First-principles data

[LDA] Ni₃PdInBi in P6̄m2: volume per atom = 14.8 Å³/atom
[PBEsol] Cr₂Mn in C2/m, -1.5% biaxial strain parallel to (010): volume per atom = 10.7 Å³/atom
[PBEsol] AuIn₂ in Pnma: volume per atom = 21.8 Å³/atom; vs experiment: AuIn2 (Fm-3m): volume 22.91 Å³/atom (diffraction)
[SevenNet-0 (machine-learned potential)] CeLaCd₃Pb₃ in P4̄m2, -1.2% biaxial strain parallel to (100): volume per atom = 27.9 Å³/atom